{"compound": "AlCoGeRu", "space_group": "P4mm, No. 99", "method": "MACE-MPA-0 (machine-learned potential)", "second-order elastic constant C44 [GPa]": 89.78, "isotropic Poisson ratio (VRH)": 0.304, "longitudinal wave speed cL in a polycrystal [km s⁻¹]": 6.361, "transverse acoustic velocity vT in polycrystalline form [km s⁻¹]": 3.374, "θD from elastic constants [K]": 481.1}
{"compound": "brookite TiO2", "space_group": "Pbca", "system": "+3% biaxial strain in the (100) plane", "method": "HSE", "computed band-gap energy [eV]": 4.0, "lab value": "unstrained TiO2 (brookite, Pbca): band gap = 3.2 eV (direct)"}
{"compound": "indium", "space_group": "P6/mmm, No. 191", "method": "r²SCAN", "cell volume per atom [Å³/atom]": 27, "lab value": "In (I4/mmm): volume = 26.02 Å³/atom (diffraction)"}
{"compound": "Bi2ScAlO6", "space_group": "P4/mmm", "method": "CHGNet 0.3.0 (machine-learned potential)", "cell volume per atom [Å³/atom]": 12}
{"compound": "Ge3SSeTe", "space_group": "P3m1, No. 156", "method": "WC", "cell volume per atom [Å³/atom]": 22}
{"compound": "Ga7AlAs8", "space_group": "Cm", "system": "-2% biaxial strain in the (100) plane", "method": "PET-OMAD-S (machine-learned potential)", "strain energy per atom [meV per atom]": 8.612, "average in-plane stress (σxx + σyy)/2 (tensile > 0) [GPa]": -3.128}
{"compound": "ordered In0.125Ga0.75Sc0.125N", "space_group": "P-42m, No. 111", "method": "PET-MAD-S 1.6 (machine-learned potential)", "formation energy from the elements [eV atom⁻¹]": -0.7}
{"compound": "Ag3Co3Sn2", "space_group": "P4mm, No. 99", "method": "GGA-PBEsol", "formation energy from the elements [eV atom⁻¹]": 0.1}
{"compound": "spinel cadmium chromium sulfide", "system": "+1.5% isotropic strain within the (001) plane", "method": "PET-OMat-S (machine-learned potential)", "remark": "without LO-TO splitting", "highest phonon wavenumber at q = 0 (without LO–TO splitting) [cm⁻¹]": 364, "lab value": "unstrained CdCr2S4 (cubic spinel, Fd-3m): highest zone-centre phonon = 396 cm⁻¹ (single crystal, Raman scattering)"}
{"compound": "LiScAlNbO6", "space_group": "Pm", "method": "MACE-MPA-0+D3(BJ) (machine-learned potential)", "cell volume per atom [Å³/atom]": 12}
{"compound": "AlBN2", "space_group": "P3m1, No. 156", "system": "-2% isotropic strain within the (0001) plane", "method": "GGA-PBEsol", "total (electronic + ionic) dielectric constant": 10}
{"compound": "cesium titanium trichloride", "space_group": "P63/mmc, No. 194", "system": "-1.5% isotropic strain within the (0001) plane", "method": "vdW-DF-cx", "remark": "doubtful: the k-mesh, or the interpolation on it, may be too coarse", "net spin moment [μB per atom]": 0.2}
{"compound": "In7GaTeSe7", "space_group": "P3m1", "method": "r²SCAN+rVV10", "computed direct gap Eg,dir [eV]": 0.473}
{"compound": "ordered Sc0.6Ga0.4N", "space_group": "C2/m, No. 12", "system": "-2.25% biaxial strain in (100), no Poisson relaxation", "method": "PET-OMAD-S+D3(BJ) (machine-learned potential)", "strain energy per atom [meV per atom]": 17.76, "average in-plane stress (σxx + σyy)/2 (tensile > 0) [GPa]": -12.86}
{"compound": "MoNbS2Se2", "space_group": "P-6m2, No. 187", "system": "+1.5% isotropic strain within the (0001) plane", "method": "GFN1-xTB (tight binding)", "computed band-gap energy [eV]": 0.0}
{"compound": "IrPt", "space_group": "P4/mmm", "method": "MACE-MPA-0 (machine-learned potential)", "cell volume per atom [Å³/atom]": 15}
{"compound": "EuGeIn2Si", "space_group": "I4mm, No. 107", "method": "GGA-PBE", "max. atomic spin moment ms [μB]": 7.018}
{"compound": "Zn3SSe2", "space_group": "I-4m2", "method": "Stillinger-Weber (force field)", "minimum optical phonon frequency ω_min at the Γ point (imaginary modes negative) [cm⁻¹]": 94.75}
{"compound": "Al3Mn", "space_group": "Pm-3m, No. 221", "method": "r²SCAN", "computed band-gap energy [eV]": 0.0, "lab value": "Al3Mn (phase not stated): band gap = 0 eV (metallic, no gap)"}
{"compound": "C2HfSi", "space_group": "P3m1, No. 156", "method": "GGA-PBE", "cell volume per atom [Å³/atom]": 13}
{"compound": "WTa5N6", "space_group": "C2/m", "method": "r²SCAN", "computed band-gap energy [eV]": 0.0}
{"compound": "NZr2", "space_group": "P42/mnm, No. 136", "system": "uniaxially strained by +1.2% along [001]", "method": "PET-OMAD-S (machine-learned potential)", "cell volume per atom [Å³/atom]": 16}
{"compound": "orthorhombic tungsten semicarbide", "method": "GGA-PBE", "density of states within about 0.4 eV of the Fermi energy [states/eV per atom]": 0.491}
{"compound": "C2TaTi", "space_group": "P4/mmm, No. 123", "method": "RPBE", "density of states within about 0.4 eV of the Fermi energy [states/eV per atom]": 0.286}
{"compound": "HfO6Pb2Sn", "space_group": "P4mm, No. 99", "method": "PBE0", "computed direct gap Eg,dir [eV]": 4.462}
{"compound": "tetragonal RuTa", "method": "PET-OMat-S (machine-learned potential)", "cell volume per atom [Å³/atom]": 16, "lab value": "volume = 15.96 Å³/atom (diffraction)"}
{"compound": "ordered In0.5Ga0.5P0.5Sb0.5", "space_group": "Pmm2, No. 25", "method": "GGA-PBE", "unit-cell parameter a [Å]": 4.253, "lattice parameter b [Å]": 4.316, "length of lattice vector c [Å]": 6.124, "calculated density [g/cm³]": 4.982, "average nearest-neighbor distance [Å]": 2.559, "minimum first-shell coordination distance d_min of Sb [Å]": 2.658}
{"compound": "LaTaO4", "space_group": "P-4m2", "method": "r²SCAN", "formation energy from the elements [eV atom⁻¹]": -3.2}
{"compound": "In2NSb", "space_group": "P-4m2, No. 115", "method": "r²SCAN", "remark": "doubtful", "density of states within about 0.2 eV of the Fermi energy [states/eV per atom]": 0.394}
{"compound": "ZnBi2Te4", "system": "sheet", "method": "GGA-PBE", "ionisation energy [eV]": 5.1}
{"compound": "Ga2Al5As7", "space_group": "C2", "system": "+1.5% biaxial strain in the (100) plane", "method": "GFN1-xTB (tight binding)", "strain energy per atom [meV per atom]": 2.707, "average in-plane stress (σxx + σyy)/2 (tensile > 0) [GPa]": 1.266}
{"compound": "CCrTiZr", "space_group": "P-6m2, No. 187", "method": "PET-OMat-S (machine-learned potential)", "remark": "without LO-TO splitting", "highest phonon wavenumber at q = 0 (without LO–TO splitting) [cm⁻¹]": 542}